DFT results

Calculations on yttrium hafnate pyrochlore with PBEsol yield a formation energy from the elements of -3.6 eV atom⁻¹.

With PET-OMat-S (machine-learned potential), we obtain for In2Zn5S8 (I-4m2) a formation energy from the elements of -0.7 eV atom⁻¹.

Calculations on Sn2Pb3MgS6 (P3m1) with PBEsol yield a formation energy from the elements of -0.7 eV atom⁻¹.

With r2SCAN, we obtain for scheelite-type yttrium orthovanadate a formation energy from the elements of -3.3 eV atom⁻¹.

Calculations on antiperovskite InLu3N with PBEsol yield a formation energy from the elements of -1.1 eV atom⁻¹.

Calculations on SnGe2Si7 (R3m) with LDA (remark: doubtful: it includes the strain energy of another functional's geometry) yield a formation energy from the elements of 0.1 eV atom⁻¹.

Calculations on CaF2-type platinum dialuminide with TM yield a formation energy from the elements of -0.7 eV atom⁻¹. Experiment gives it a formation enthalpy of -252 kJ/mol (quoted from the de Boer and Pretorius compilations).

With r²SCAN+D3(BJ), we obtain for Mg3CdHgSeTe4 (Cm) (remark: doubtful: it includes the strain energy of another functional's geometry) a formation energy from the elements of -0.8 eV atom⁻¹.

With rVV10, we obtain for SnTaMoSe6 (P3m1) a formation energy from the elements of -0.4 eV atom⁻¹.

Calculations on AlNiCaSi2 (I-4m2) with RPA@r²SCAN yield a formation energy from the elements of -0.5 eV atom⁻¹.

With MACE-MPA-0 (machine-learned potential), we obtain for Zn2SeTe (P3m1) a formation energy from the elements of -0.6 eV atom⁻¹.

Calculations on Ag6BiSb (Pmm2) with PBEsol yield a formation energy from the elements of 0.0 eV atom⁻¹.

With SevenNet-0 (machine-learned potential), we obtain for In4Pt7Pd (P-1) a formation energy from the elements of -0.4 eV atom⁻¹.

Calculations on SnPdTe4 (C2/m) with vdW-DF2 yield a formation energy from the elements of -0.1 eV atom⁻¹.

Calculations on Ga2Na2STe3 (P3m1) with HSE06+D3(BJ) yield a formation energy from the elements of -0.2 eV atom⁻¹.

Calculations on NiPt5 (P4/mmm) with HSE06 (remark: doubtful) yield a formation energy from the elements of -0.2 eV atom⁻¹.

Calculations on AlAuTa2 (Cmm2) with rSCAN yield a formation energy from the elements of -0.2 eV atom⁻¹.

With SevenNet-0 (machine-learned potential), we obtain for FeMg2 (Cmcm) a formation energy from the elements of 0.2 eV atom⁻¹.

Calculations on ZnSr2O2ClBr (I4mm) with PBEsol yield a formation energy from the elements of -2.3 eV atom⁻¹.

Calculations on In2Sc2YN5 (Cm) with optB88-vdW (remark: doubtful: it includes the strain energy of another functional's geometry) yield a formation energy from the elements of -1.2 eV atom⁻¹.

With r2SCAN, we obtain for MnCo3Fe2 (P4mm) a formation energy from the elements of 0.0 eV atom⁻¹.

Calculations on ZnBaOSe (P63mc) with PBEsol yield a formation energy from the elements of -1.8 eV atom⁻¹.

Calculations on Zr3Sc (P4/mmm) with r²SCAN-L (remark: doubtful: it includes the strain energy of another functional's geometry) yield a formation energy from the elements of 0.0 eV atom⁻¹.

With LDA, we obtain for ScRhPtZn (F-43m) a formation energy from the elements of -0.9 eV atom⁻¹.

With r2SCAN, we obtain for Hg4MgS4Se (R3m) a formation energy from the elements of -0.5 eV atom⁻¹.

Calculations on Ga4Se3S5 (P1) with r2SCAN yield a formation energy from the elements of -0.6 eV atom⁻¹.

With HSE06, we obtain for GaMo2Ta (P4/mmm) a formation energy from the elements of -0.1 eV atom⁻¹.

Calculations on NiV (P4/mmm) with MS2 yield a formation energy from the elements of -0.2 eV atom⁻¹.

With PET-OMat-S (machine-learned potential), we obtain for Sc3NiAu2 (P4/mmm) a formation energy from the elements of -0.7 eV atom⁻¹.

Calculations on GaSr2Si (Amm2) with PET-OMAD-S (machine-learned potential) yield a formation energy from the elements of -0.5 eV atom⁻¹.

With PET-OMAD-S (machine-learned potential), we obtain for W2S3Se (Imm2) a formation energy from the elements of -0.6 eV atom⁻¹.

With optB88-vdW, we obtain for W2Mo2Ru3Pt (Cmm2) a formation energy from the elements of -0.1 eV atom⁻¹.